First-principles data

| compound | symmetry | case | method | remark | result | experiment |
|---|---|---|---|---|---|---|
| cubic strontium chloride | - | neutral chlorine-site vacancy (V_Cl), calculated in a cell of 24 atoms | LAK | - | calculated widest gap near the Fermi level 4.312 eV; calculated gap between filled and empty levels 0.784 eV | undoped SrCl2 (Fm-3m): band gap 7.5 eV |
| ScTaO₄ (scandium tantalate) | Cmmm | - | WC | - | calculated widest gap near the Fermi level 2.567 eV; calculated gap between filled and empty levels 2.567 eV | - |
| InAl2As3 | Imm2 | Se substituting for As (next to 3 Al and 1 In), 6.67% Se | r2SCAN meta-GGA | doubtful: the k-mesh, or the interpolation on it, may be too coarse | calculated widest gap near the Fermi level 1.268 eV | - |
| MoSe₂Te₂W | P3m1 | neutral tellurium-on-selenium antisite defect (Te_Se) (next to 3 W), calculated in a cell of 24 atoms | HSE06@PBE | - | calculated widest gap near the Fermi level 1.095 eV; calculated gap between filled and empty levels 1.095 eV | - |
| ordered Mg₀.₅Zn₀.₅O | Cm | neutral magnesium-site vacancy (V_Mg), biaxial ε∥ = -2% on (101̄0), 32 atoms/cell | DFT (PBE) | - | calculated widest gap near the Fermi level 1.889 eV; calculated gap between filled and empty levels 0.000 eV | Mg0.5Zn0.5O (alloy): band gap 4.5 eV (film, metastable solid solution) |
| ordered Zn₀.₇₅Cd₀.₂₅Cl₂ | R3̄m | - | DFT-LDA | - | calculated widest gap near the Fermi level 4.083 eV; calculated gap between filled and empty levels 4.083 eV | - |
| ScAlN2 | Cm | Sr substituting for Sc (site 2 of 3), 16.7% Sr | MS2 | - | calculated widest gap near the Fermi level 2.250 eV; calculated gap between filled and empty levels 0.257 eV | - |
| ordered W₀.₇₅Mo₀.₂₅S₂ | P6̄m2 | neutral molybdenum-on-tungsten antisite defect (Mo_W) (site 2 of 2), calculated in a cell of 48 atoms | rVV10 | - | calculated widest gap near the Fermi level 0.826 eV; calculated gap between filled and empty levels 0.826 eV | W0.75Mo0.25S2 (alloy, P63/mmc): optical gap 1.9 eV (1 layer, reflectance contrast at room temperature) |
| ordered Hf₀.₅Zr₀.₅O₂ | P4̄m2 | - | WC | - | calculated widest gap near the Fermi level 4.230 eV; calculated gap between filled and empty levels 4.230 eV | - |
| Al₃As₆Ga₂In | Pm | neutral copper interstitial (Cuᵢ), calculated in a cell of 24 atoms | revPBE+D3(BJ) | - | calculated widest gap near the Fermi level 0.632 eV; calculated gap between filled and empty levels 0.000 eV | - |
| ordered Ge₀.₄Si₀.₆ | C2/m | substitutional gallium on the germanium site (Ga_Ge) (next to 1 Ge and 3 Si), 1 out of 12 | GFN1-xTB (tight binding) | - | calculated widest gap near the Fermi level 0.263 eV; calculated gap between filled and empty levels 0.000 eV | - |
| BiSb₃Te₆ | Cm | substitutional scandium on the antimony site (Sc_Sb) (site 2 of 3), 1 out of 9 | PBE+D3(BJ) | - | calculated widest gap near the Fermi level 0.385 eV; calculated gap between filled and empty levels 0.385 eV | undoped BiSb3Te6 (alloy, R-3m): band gap 0.17 eV (FTIR absorption edge) |
| ilmenite-type LiNbO3 | R-3 | Zn substituting for Li, 1 in 8 | DFT (PBE) | - | calculated widest gap near the Fermi level 3.648 eV; calculated gap between filled and empty levels 0.000 eV | undoped LiNbO3 (ferroelectric, congruent, R3c): optical gap 3.94 eV (UV-VIS absorption) |
| MoS₂ (molybdenum disulfide) | - | neutral molybdenum-on-sulfur antisite defect (Mo_S) in a sheet, calculated in a cell of 36 atoms | r2SCAN meta-GGA | - | calculated widest gap near the Fermi level 0.669 eV; calculated gap between filled and empty levels 0.522 eV | - |
| Ge2SiN4 | I-42d | - | HSE06@PBE | - | calculated widest gap near the Fermi level 3.825 eV; calculated gap between filled and empty levels 3.825 eV | - |
| double perovskite Ba₂NbO₆Sc | - | substitutional titanium on the niobium site (Ti_Nb), 25% Ti substitution | DFT-LDA | doubtful: the k-mesh, or the interpolation on it, may be too coarse | calculated widest gap near the Fermi level 2.691 eV | - |